K$_6$CdAs$_2$Se [R-3m, no. 166] by DD-RSH-CAM with spin-orbit coupling => calculated band-gap energy 2.2 eV
Ta$_3$Rh$_2$PtAl$_2$Sb [I-4m2, no. 119] by r2SCANh => calculated band-gap energy 1.1 eV
Na$_{20}$Ag$_3$InGe$_8$Se$_{28}$ [P1, no. 1] by HSEsol => calculated band-gap energy 1.7 eV
RuO$_2$ [I4/m, no. 87] by HSE06 => calculated band-gap energy 1.0 eV [experiment: RuO2 (P42/mnm): band gap = 0 eV (a metal, no gap)]
K2C3O3N3H [Cmcm] by r2SCAN => calculated band-gap energy 4.9 eV [experiment: optical gap = 4.94 eV (UV absorption cut-off edge)]
Zn$_{26}$SnTe$_{27}$ [F-43m, no. 216] by HSE06 => calculated band-gap energy 1.0 eV
Rh$_2$W$_3$O$_{12}$ [Cmm2, no. 35] by r2SCAN => calculated band-gap energy 0.7 eV
Li$_9$Sr$_8$MgGa$_8$Al$_{12}$Si$_2$N$_{31}$ [P1, no. 1] by HSE06 => calculated band-gap energy 3.5 eV
GaSbO$_3$ [R-3, no. 148] by HSE06 => calculated band-gap energy 4.1 eV
Ba$_4$La(BO$_3$)$_3$Te [C222$_1$, no. 20] by HSE06 => calculated band-gap energy 4.3 eV
AlVO4 [P3121] by HSE06 => calculated band-gap energy 5.2 eV
CsLa2AgTe4 [P21/c] by HSE06 => calculated band-gap energy 2.0 eV
ordered Hg$_{0.5}$Zn$_{0.5}$Te [I-42d, no. 122] by HSE06 => calculated band-gap energy 1.1 eV
Pb$_4$ScNb$_3$O$_{13}$ [R3m, no. 160] by HSE06 => calculated band-gap energy 2.7 eV
Be$_2$Si$_2$C$_3$ [P4$_2$/nmc, no. 137] by HSE06 => calculated band-gap energy 1.6 eV
CaCdO$_2$ [Fd-3m, no. 227] by HSE06 => calculated band-gap energy 3.4 eV [experiment: Cd0.5Ca0.5O (alloy, Fm-3m): optical gap = 2.83 eV]
CsTa2O5F [#92] by HSE06 => calculated band-gap energy 5.6 eV
AuScW2O8 [C2/c] by HSE06 => calculated band-gap energy 2.5 eV
Na2CoN [P-3m1] by r2SCAN => calculated band-gap energy 0.8 eV
ZrCoH2 [Cmcm] by r2SCAN => calculated band-gap energy 0.0 eV
tetradymite (Bi$_2$Te$_2$S) [R-3m, no. 166] by HSE06 => calculated band-gap energy 0.7 eV [experiment: band gap = 0.22 eV (polycrystal, from the Seebeck coefficient against temperature)]
Mg3ZnO4 [I4/mmm] by HSE06 => calculated band-gap energy 4.4 eV
NaReN$_2$ [P6$_3$/mmc, no. 194] by HSE06 => calculated band-gap energy 0.7 eV
Ca$_3$N$_{22}$ [Cmmm, no. 65] by HSE06 => calculated band-gap energy 0.0 eV